Computed values

We ran r2SCAN+rVV10 on t-HfO₂ and found that its modulus of rigidity (G) is 74 GPa and its Young's modulus of elasticity is 199 GPa. Measurements on HfO2 (P21/c) find a shear modulus of 109.2 GPa (powder, sonic resonance at room temperature). Measurements on HfO2 (phase not stated) find a Young's modulus of 220 GPa.

When CsSn₂(AsO₄)₃ (space group R3̄c, no. 167) is calculated with r2SCAN, the total magnetic moment per atom is 0.00 μB per atom.

When CsAg₂Cl₃ (space group Immm, no. 71) is calculated with HSE06, the calculated E_gap is 3.03 eV.

We ran r2SCAN on ZnInAlS4 (space group I-4) and found that its E_form is -1.01 eV per atom.

When DyAuGe (space group P63mc) is calculated with r2SCAN, the V/N is 20.7 Å3/atom. As measured, DyAuGe (P63mc) has a volume of 20.46 Å³/atom (diffraction).

We ran r2SCAN+rVV10 on the Sr₂SnS₄(001) surface (space group Ama2, no. 40) and found that its specific surface energy is 0.57 J/m2.

When Sr2MnSn2O8 (space group C2/m) is calculated with the RPA on the spins' coupling (on r2SCAN+U's orbitals), the E_AFM − E_FM (RPA) is -6 meV per magnetic atom.

We ran PBEsol+DMFT at 600 K with a fixed double counting, paramagnetic on V₃In₂C (space group P4₁32, no. 213) and found that its charge gap of the paramagnetic DMFT solution is 0.0 eV, its DMFT mass enhancement is 1.40, its Sommerfeld constant per formula unit calculated within DMFT is 13.6 mJ/(mol K²), its maximum instantaneous local moment along a single axis (DMFT) is 1.91 μ_B and its largest dynamically screened local magnetic moment along a single axis in the paramagnetic phase (DMFT) is 0.30 μ_B.

We ran r2SCAN on NbVSi₄ (space group P2, no. 3) and found that its V/N is 13.6 Å3/atom.

When Li₂CaGeO₄ (space group I4̄2m, no. 121) is calculated with HSE06, the calculated E_gap is 6.18 eV.

When PbS₃ (space group P2₁/m, no. 11) is calculated with r2SCAN+rVV10, the E_form is -0.25 eV per atom.

When TaRhSn (space group F-43m) is calculated with r2SCAN, the E_form is -0.52 eV per atom.

When the Hg₄Te₃Se(010) surface (space group Pmn2₁, no. 31) is calculated with r2SCAN+rVV10, the specific surface energy is 0.23 J/m2.

When Sr₃Fe₂O₇ (space group I4/mmm, no. 139) is calculated with r2SCAN+DMFT at 600 K, the share of the density of states projected onto magnetic ions at the poorer gap edge in dynamical mean-field theory (0 if there is no gap or a wide band sets it) is 0.00 %.

We ran AFQMC on cohesion (against r2SCAN) on RbGeI3 (space group Pm-3m) and found that its cohesive energy correction ΔE_coh from AFQMC is 0.06 eV per atom.

We ran r2SCAN on LaMn6Ge6 (space group Cmmm) and found that its max. atomic moment is 3.54 μ_B, its magnetization is 0.00 T, its unsigned degree of spin polarisation at E_F is 0.00 % and its energy of the lowest non-ferromagnetic order relative to the ferromagnetic state is -20 meV per magnetic atom.

We ran PBEsol+DMFT at 600 K with a fixed double counting on Sm2FeGe4 (space group Amm2) (double counting: fixed, bands: pbesol, kelvin: 600) (remark: 4f levels left out) and found that its share of the density of states projected onto magnetic ions at the poorer gap edge in dynamical mean-field theory (0 if there is no gap or a wide band sets it) is 0.00 %.

We ran HSE06+D3 on CuCdGaS₃ (space group Cm, no. 8) and found that its K_HSE06 is 79 GPa, its HSE06 shear modulus G is 27 GPa, its E (HSE06) is 73 GPa, its average speed of sound is 2.702 km s⁻¹ and its minimum shear modulus is 14.4 GPa.

We ran derived from G₀W₀@HSE06 on ZnAlSbTe (space group R3m, no. 160) and found that its G0W0 correction to the HSE06 band gap is 0.43 eV.

We ran r2SCAN on cubic double perovskite Ba₂CaOsO₆ and found that its V/N is 14.6 Å3/atom. As measured, it has a volume of 14.60 Å³/atom (diffraction).

We ran r2SCAN on LaIr2Si2 (space group I4/mmm) (temperature: 2300, phases: both) (remark: with its light atoms made heavier) and found that its atomic diffusivity D_avg (melt, 2300 K, AIMD) is 2.8 10⁻⁵ cm²/s.

When the AlI₃(001) surface (space group C2/m, no. 12) is calculated with r2SCAN, the ionization potential (IP) is 6.66 eV.

We ran diffusion Monte Carlo on cohesion (with LDA's fixed nodes, against r2SCAN) on Li₃SbO₄ (space group P2/c, no. 13) and found that its DMC correction to E_coh is 0.06 eV per atom.

When filled skutterudite Co₄SnSb₁₂ is calculated with r2SCAN, the V/N is 22.4 Å3/atom.

When Mg₄ZnS₅ (space group R3m, no. 160) is calculated with HSE06, the calculated smallest valence-to-conduction band separation at the same k-point is 3.85 eV, the ρ is 2.42 g/cc and the formation energy with respect to competing phases is 25 meV per atom.

When the TiCr₂Ni₉(001) surface (space group I4/mmm, no. 139) is calculated with r2SCAN, the specific surface energy is 2.68 J/m2.

When LiNiSn (space group P63/mmc) is calculated with r2SCAN, the V/N is 15.2 Å3/atom.

We ran r2SCAN on Mn₂VGe (space group I4/mmm, no. 139) and found that its V/N is 14.0 Å3/atom.

When Fe5CoGa2 (space group P-4m2) (double counting: fixed, bands: pbesol, kelvin: 600) is calculated with PBEsol+DMFT at 600 K with a fixed double counting, paramagnetic, the charge gap of the paramagnetic DMFT solution is 0.0 eV, the largest dynamically screened local magnetic moment along a single axis in the paramagnetic phase (DMFT) is 2.33 μ_B and the maximum instantaneous local moment along a single axis (DMFT) is 2.62 μ_B.

We ran r2SCAN on HfTi2N (space group Cmmm) and found that its E_form is -1.12 eV per atom.

We ran r2SCAN on Co₂VSe₃ (space group P6₃/mmc, no. 194) (remark: the magnetic order is undecided) and found that its total magnetic moment per atom is 0.00 μB per atom.

When SmGaGe (space group P3m1) is calculated with r2SCAN (remark: 4f moments left out), the total magnetic moment per atom is 0.00 μB per atom.